Task: estimate the GGA-PBEsol result for cubic Cu2TbTl (Fm-3m, No. 225).
Answer: volume per atom 17.8 Å^3/atom

Task: estimate the r²SCAN+rVV10 result for monoclinic ordered Hg0.75Zn0.25F (P2_1/c, No. 14).
Answer: volume per atom 16.2 Å^3/atom

Q: What does r²SCAN+rVV10 give for triclinic AuCsSn15Te15 (P1, No. 1)?
A: The volume per atom is 32.3 Å^3/atom.

Task: estimate the r²SCAN+rVV10 result for orthorhombic ordered Hg0.5Cd0.5As2 (F222, No. 22).
Answer: volume per atom 25.1 Å^3/atom

Q: What does r²SCAN give for monoclinic CuLiMgS4Sn (Pc, No. 7)?
A: The volume per atom is 21.4 Å^3/atom.

Q: What does r²SCAN give for Lu2Hf3 (P2/m)?
A: The volume per atom is 24.8 Å^3/atom.

Q: What does r²SCAN+D4 give for monoclinic O5V2 (C2/m, No. 12)?
A: The volume per atom is 12.6 Å^3/atom.
Experimentally, O5V2 (Pmmn) has a volume of 12.91 Å³/atom (diffraction).

Task: estimate the r²SCAN result for tetragonal BiPt2Sm3Y2 (I-42m, No. 121).
Answer: volume per atom 27.0 Å^3/atom

Q: What does r²SCAN give for cubic Ru2Sc (Fd-3m, No. 227)?
A: The volume per atom is 16.2 Å^3/atom.

Task: estimate the r²SCAN result for Ni5Ta11O32 (Cmmm).
Answer: volume per atom 11.3 Å^3/atom

Task: estimate the r²SCAN result for monoclinic MnN18Ta35 (Cm, No. 8).
Answer: volume per atom 13.2 Å^3/atom

Task: estimate the r²SCAN result for cubic Ge6Ir7Mn4 (Im-3m, No. 229).
Answer: volume per atom 15.3 Å^3/atom

Task: estimate the r²SCAN result for triclinic BiCmV6O18 (P1, No. 1).
Answer: volume per atom 15.4 Å^3/atom

Q: What does r²SCAN give for TaMo3N6 (P63/mcm)?
A: The volume per atom is 10.1 Å^3/atom.

Q: What does r²SCAN+rVV10 give for rhombohedral BaGa5La2 (R-3m, No. 166)?
A: The volume per atom is 27.1 Å^3/atom.

Task: estimate the HSEsol result for orthorhombic AgBr2Cl2Y (Cmmm, No. 65).
Answer: volume per atom 28.8 Å^3/atom

Q: What does r²SCAN give for Eu2HoTaO6 (P21/c)?
A: The volume per atom is 13.8 Å^3/atom.

Q: What does r²SCAN+U give for CuMnPO4 (Cmcm)?
A: The volume per atom is 10.8 Å^3/atom.

Task: estimate the r²SCAN result for orthorhombic BaBe2O3 (Fddd, No. 70) (ISPIN = 1).
Answer: volume per atom 13.4 Å^3/atom

Task: estimate the r²SCAN result for trigonal CuRu4 (P-3m1, No. 164).
Answer: volume per atom 13.2 Å^3/atom

Q: What does PBE0 give for trigonal Ca11Ga2Li2Mg21O36 (P3m1, No. 156)?
A: The volume per atom is 10.6 Å^3/atom.

Q: What does HSE06 give for monoclinic MnO6Se2 (P2_1/c, No. 14)?
A: The volume per atom is 14.1 Å^3/atom.

Task: estimate the HSE06 result for Hg8Cd7PdO16 (P-1) (no spin).
Answer: volume per atom 16.5 Å^3/atom

Q: What does r²SCAN give for orthorhombic IrNNa2 (Immm, No. 71)?
A: The volume per atom is 17.7 Å^3/atom.

Q: What does r²SCAN+rVV10 give for orthorhombic Ga2Te3 (Pnnm, No. 58)?
A: The volume per atom is 31.8 Å^3/atom.

Q: What does r²SCAN give for tetragonal HLi4N (I4_1/a, No. 88)?
A: The volume per atom is 9.6 Å^3/atom.
Experiment gives it a volume of 9.79 Å³/atom (293 K, diffraction).

Q: What does r²SCAN+U give for orthorhombic F16Mg4NbV3 (Immm, No. 71)?
A: The volume per atom is 12.0 Å^3/atom.

Q: What does r²SCAN give for SrY3Si4 (P21/m)?
A: The volume per atom is 23.0 Å^3/atom.

Q: What does r²SCAN give for monoclinic BHf5N3 (Cm, No. 8)?
A: The volume per atom is 13.5 Å^3/atom.

Task: estimate the r²SCAN result for tetragonal CeHfO8Si2 (I-4m2, No. 119).
Answer: volume per atom 11.7 Å^3/atom

Q: What does r²SCAN give for Al3O3(BO3) (Pm)?
A: The volume per atom is 10.7 Å^3/atom.

Task: estimate the r²SCAN result for CdSc4Hf(AsO4)6 (Imm2).
Answer: volume per atom 11.8 Å^3/atom